First-principles data

formula, space group, case, functional, remark, result, expt.
Mg3Zn2O5, C2/m, +1.6% biaxial strain in the (001) plane, DFT-PBE, doubtful, hole effective mass mh* harmonically averaged over directions 1.006 m_e, -
GeSb₂SeTe₃, -, 2D sheet, DFT-HSE06, -, calculated Eg (direct) 0.685 eV, -
FePtPd2, Fm-3m, at 2 GPa, PET-OMat-S (machine-learned potential), -, V/N 15 Å^3/atom, -
wurtzite gallium arsenide, "P6₃mc, No. 186", -, PBE+D3(BJ), -, V/N 23 Å^3/atom, GaAs (F-43m): volume = 22.59 Å³/atom (diffraction)
HfNbCN, "R3m, No. 160", uniaxial strain ∥ [0001]: -1%, DFT-PBEsol, -, N(E) within ~0.2 eV of EF 0.325 states/eV per atom; Fermi velocity averaged over the Fermi surface 6.854 10⁵ m/s; strain energy per atom 1.340 meV per atom; uniaxial stress σ (positive in tension) -3.825 GPa, -
CoV₂S₂Se₂, "Cm, No. 8", +1% biaxial strain parallel to (001), DFT (LDA), -, lattice constant a 12.15 Å; cell parameter along the b axis 3.258 Å; lattice parameter c 5.810 Å; density 6.182 g/cm³; avg. NN distance rNN 2.299 Å; minimum first-shell coordination distance d_min of V 2.260 Å, -
CoCuAl4, P4/mmm, -, MACE-MPA-0 (machine-learned potential), -, V/N 15 Å^3/atom, -
Ta₂WMoP₄, "Pmm2, No. 25", -, PET-OMAD-S (machine-learned potential), -, bulk modulus K 213 GPa, -